| Formula | Symmetry | Case | Method | Remark | Result | experiment |
|---|---|---|---|---|---|---|
| Cs4InI5 | I4 | (100) slab | r²SCAN+rVV10 | - | E_surf 0.16 J/m^2 | - |
| Ti3Sn | Pm-3m | - | r2SCAN | - | net magnetic moment μ 1.00 μ_B/atom | - |
| Fe4Ta2O9 | Cc | - | r²SCAN+U | - | max. atomic moment 3.43 μ_B; Js 0.00 T; E(lowest non-FM order) − E(FM) -11 meV per magnetic atom | - |
| SrCu2GeS4 | I-42m | - | r2SCAN | - | bulk modulus B 61 GPa | - |
| TaRhSn | F-43m | - | QSGW with the vertex | - | QP energy gap at the vertex-corrected QSGW level 1.29 eV; vertex-corrected QSGW direct band gap 1.66 eV | - |
| MgTaOs2 | Fm-3m | - | r2SCAN | - | cell volume per atom 15.3 Å3/atom | - |
| Pt2Sc2O7 | Fd-3m | - | r2SCAN | - | shear modulus G 116 GPa; Young's modulus (Y) 297 GPa | - |
| MnFe4 | Fmmm | (117) surface | r2SCAN | - | E_surf 2.32 J/m^2 | - |
| ScSe5 | P-1 | - | r2SCAN | - | cell volume per atom 28.4 Å3/atom | - |
| lizardite-1T (Mg3Si2O5(OH)4) | - | - | HSE06 | - | calculated band-gap energy 6.28 eV | - |
| Ba3Fe2O6 | Cmce | - | r²SCAN+U | - | E_f -2.39 eV atom⁻¹ | - |
| reidite (zirconium silicate) | I41/a | - | SCAN | - | cell volume per atom 9.8 Å3/atom | volume = 9.81 Å³/atom (diffraction) |
| Mn2In2O7 | Fd-3m | - | the RPA on formation and cohesion (on r²SCAN's orbitals) | from α-Mn, fcc In and O2 molecules | formation energy E_f at the RPA level -1.861 eV atom⁻¹ | - |
| Mg2SeS | R-3m | - | diffusion Monte Carlo on cohesion (with LDA's fixed nodes) | - | DMC cohesive energy 3.71 eV atom⁻¹ | - |
| LiSnS2 | R-3m | (10-11) slab | r²SCAN+rVV10 | - | E_surf 0.30 J/m^2 | - |
| half-Heusler TiFeSb | - | - | r2SCAN | - | net magnetic moment μ 0.33 μ_B/atom | - |
| LaAu2Si2 | I4/mmm | - | r2SCAN | - | net magnetic moment μ 0.00 μ_B/atom | - |
| Ti3Tc2Sn | P-3m1 | - | r2SCAN | - | bulk modulus B 177 GPa | - |
| calcium dihydrogen arsenate (CaH4As2O8) | P-1 | - | the RPA on the volume (on r²SCAN's orbitals) | - | V_RPA 10.79 Å3/atom | volume = 10.99 Å³/atom (diffraction) |
| NaInSn2 | P212121 | (010) slab | r2SCAN | - | E_surf 0.52 J/m^2 | - |
| Nb5Te4 | I4/m | (100) surface | r2SCAN | perhaps lowered by a distortion | E_surf 0.36 J/m^2 | - |
| alpha-copper metavanadate | - | - | r²SCAN+rVV10 | - | D_calc 4.52 g/cm³; formation energy with respect to competing phases -20 meV/atom; cohesive energy per atom 5.62 eV atom⁻¹ | - |
| KScSiO4 | Pnma | - | r2SCAN | - | ε∞ (r2SCAN) 3.17 | - |
| delafossite AgScO2 | R-3m | - | AFQMC on cohesion (against r²SCAN+rVV10) | - | auxiliary-field quantum Monte Carlo correction to the cohesive energy -0.22 eV atom⁻¹ | - |